Computed values

hexagonal holmium manganite (P63cm) by DFT-LDA → a-axis length 5.942 Å, unit-cell edge length c 11.304 Å; vs measured: a = 6.14, c = 11.415 Å (polycrystal, X-ray diffraction)
trigonal barium nickel tantalate (P-3m1) by revPBE+D3 → low-frequency dielectric constant 28.4; vs measured: static permittivity 23 (perovskite, ceramic, microwave, about 7 GHz)
tetragonal TlSe (I4/mcm) by PET-OMat (a learned potential that was trained on PBE), at its own relaxed structure and not DFT's → formation energy -0.29 eV per atom; vs measured: formation enthalpy -61.1 kJ/mol (tetragonal, 298 K)
MgCu2-type ScNi2 by DFT (PBE) → site-resolved spin magnetic moment of Sc 0.00 Bohr magnetons, site-resolved spin magnetic moment of Ni 0.00 Bohr magnetons
Ni (Fm-3m) by B3LYP → net spin moment 0.78 μB per atom; vs measured: saturation moment per atom 0.61 μB (fcc)
rhombohedral manganese phosphorus triselenide (R-3) by revTPSS (remark: it relaxed far from the starting structure; in its own antiferromagnetic order) → net spin moment 0.00 μB per atom
tetragonal copper metaborate (I-42d), geometry optimized with r2SCAN by HSE06 hybrid DFT (remark: on the structure from r²SCAN, of the electrons alone, at long wavelengths) → optical refractive index 1.77, birefringence magnitude 0.0235; vs measured: refractive index 1.75 (at 589 nm), size of the birefringence 0.0031 (at 800 nm, 293 K, static birefringence at the 1.55 eV probe energy)
tetragonal Rh2TiSn (I4/mmm) by optB86b-vdW → a-axis length 4.114 Å, unit-cell edge length c 7.338 Å
AuSe (C2/m) by SCAN → formation energy -0.17 eV per atom; vs measured: formation enthalpy -7.95 kJ/mol (powder, 298.15 K, Knudsen effusion vapour pressure)
Cu2O(SO4) (C2/m) by r²SCAN0 → volume 11.8 Å^3/atom; vs measured: volume 11.94 Å³/atom (diffraction)
orthorhombic cesium tetrachlorocuprate (Pnma) by r²SCAN+D4 → isotropic shear modulus 5.33 GPa, E_iso 14.3 GPa, isotropic transverse contraction ratio 0.340, c11 25.9 GPa, c12 7.1 GPa, c13 11.6 GPa
hexagonal Cs2W3O9(TeO3) (P63) by PBE0 → isotropic shear modulus 25.7 GPa, E_iso 66.0 GPa, isotropic transverse contraction ratio 0.285, c11 150 GPa, c12 64.6 GPa, c13 25.0 GPa
cubic RbOs2O6 (Fd-3m) by vdW-DF-cx → calculated VBM–CBM gap 0.00 eV; vs measured: band gap 0 eV (a metal, no gap)
double perovskite Cs2TlAgBr6 by HSE06 hybrid DFT → a-axis length 11.228 Å; vs measured: a = 11.08 Å
pyrite-type silicon diphosphide by B3LYP → formation energy 0.03 eV per atom
orthorhombic chromium(III) oxychloride (Pmmn) by optB88-vdW → c33 33.7 GPa, c44 14.3 GPa, c66 45.6 GPa